Task: estimate the HSE06 hybrid DFT result for RbCrSe2O8 (P-3) (cell parameters taken from RbCrS2O8).
Answer: magnetization M 0.25 μ_B/atom

Q: What does WC give for TaNi7 (Fm-3m) (uniaxially strained by +3% along [110])?
A: The magnetization M is 0.11 μ_B/atom.

Q: What does HSE06+D3(BJ) give for TaW3SSe7 (P3m1)?
A: The theoretical bandgap energy is 0.00 eV.

Task: estimate the DFT (PBEsol) result for Sr2MgNbO6 (C2/m) (ε_biax = +3% in the (001) plane).
Answer: electronic density of states near the Fermi level (within about 0.2 eV) 0.737 states/eV per atom, strain energy 15.46 meV atom⁻¹ and mean in-plane normal stress in the tension-positive convention 6.545 GPa

Q: What does HSE12 give for WAu3 (Pmmn)?
A: The electronic density of states near the Fermi level (within about 0.2 eV) is 0.706 states/eV per atom.

Task: estimate the r²SCAN+D3(BJ) result for C2H8N2 (P21/c) (under 1 GPa pressure).
Answer: electron band mass 0.60 m0

Q: What does Buckingham (force field) give for anatase (titanium dioxide) (ε_biax = -3% in the (001) plane)?
A: The atomic volume is 11.1 Å^3/atom.
Experiment gives unstrained TiO2 (I41/amd) a volume of 12.01 Å³/atom (diffraction).

Task: estimate the HSE06 hybrid DFT result for Ga4N2AsSb (Pmm2).
Answer: electronic density of states near the Fermi level (within about 0.2 eV) 0.149 states/eV per atom